Task: estimate the DFT (r2SCAN) result for V₂ErRb₃O₈ (P-3m1, No. 164) (remark: not the ground state).
Answer: cell volume per atom 17.4 Å³/atom

Task: estimate the DFT (PBEsol) result for PbPdPt2O6 (Cmmm).
Answer: cell volume per atom 12.4 Å³/atom

Experimentally, CO2 (Pa-3) at ambient pressure has a volume of 14.82 Å³/atom (150 K, diffraction).
Q: What does PET-OMat-S+D3(BJ) (machine-learned potential) give for dry ice (carbon dioxide) (pressure: 6 GPa)?
A: The cell volume per atom is 11.3 Å³/atom.

Q: What does DFT (PBEsol) give for SnGe5Se5Te (P2/m) (at 2 GPa)?
A: The cell volume per atom is 22.3 Å³/atom.

Q: What does DFT (PBEsol) give for Re₅Ta₄Ti (P4/mmm, No. 123)?
A: The cell volume per atom is 15.7 Å³/atom.

Q: What does optB88-vdW give for CsRhS2 (R3m)?
A: The cell volume per atom is 22.9 Å³/atom.

Task: estimate the DFT (PBEsol) result for Mn₄Hg₃S₃Te₄ (R3m, No. 160).
Answer: cell volume per atom 27.8 Å³/atom

Task: estimate the PET-OMat-S (machine-learned potential) result for Cu₁₁Al (C2/m, No. 12).
Answer: cell volume per atom 12.0 Å³/atom

Task: estimate the r2SCAN+D3(BJ) result for As₂Sb₂Se₃Te₃ (P2/m, No. 10).
Answer: cell volume per atom 28.3 Å³/atom

Task: estimate the DFT (PBEsol) result for Cu3Ga2 (P-3m1).
Answer: cell volume per atom 13.8 Å³/atom

Task: estimate the DFT (PBEsol) result for AlPt₄Ti₅ (P4/mmm, No. 123).
Answer: cell volume per atom 15.4 Å³/atom

Q: What does hybrid DFT (HSE06) give for AlIr₂Ti (Fm-3m, No. 225)?
A: The cell volume per atom is 14.2 Å³/atom.

Task: estimate the DFT (PBEsol) result for NiMnBa₂As₂N (P1, No. 1) (UUD spin structure).
Answer: cell volume per atom 20.3 Å³/atom

Task: estimate the DFT (r2SCAN) result for Pb₂Sn₄Se₃Te₃ (P2/m, No. 10) (pressure: 2 GPa).
Answer: cell volume per atom 29.4 Å³/atom

Q: What does DFT (PBEsol) give for FeCr₅ (Cmmm, No. 65) (remark: doubtful: two programs disagree under PBEsol)?
A: The cell volume per atom is 11.1 Å³/atom.

Task: estimate the DFT (r2SCAN) result for Mg2Zn3S5 (I-4m2).
Answer: cell volume per atom 20.7 Å³/atom